DFT results

When Ni4Cd3Al (I4/mmm) is calculated with PBEsol, the ΔEf is -0.11 eV atom⁻¹.

We ran PBEsol on Cr4MoN3 (P63/mmc) (remark: not the ground state; doubtful) and found that its ΔEf is -0.37 eV atom⁻¹.

We ran PBEsol on Ba6Mo2N6O (R-3) (remark: doubtful) and found that its ΔEf is -1.05 eV atom⁻¹.

We ran HSE06 on MgTiO3 (R-3c) and found that its ΔEf is -3.02 eV atom⁻¹. Experimentally, MgTiO3 (R-3) has a formation enthalpy of -1570 kJ/mol (298 K, Kubaschewski's thermochemical tables).

We ran r²SCAN on FePtNi (Amm2) (remark: doubtful: it includes the strain energy of another functional's geometry) and found that its ΔEf is -0.23 eV atom⁻¹.

When AgNi2IO6 (R3) is calculated with r²SCAN (remark: not the ground state), the ΔEf is -0.63 eV atom⁻¹.

When Ca8Pt (Fm-3m) is calculated with PBEsol, the ΔEf is -0.24 eV atom⁻¹.

We ran MACE-MPA-0 (machine-learned potential) on Fe2PtNiN (P4/mmm) and found that its ΔEf is -0.19 eV atom⁻¹.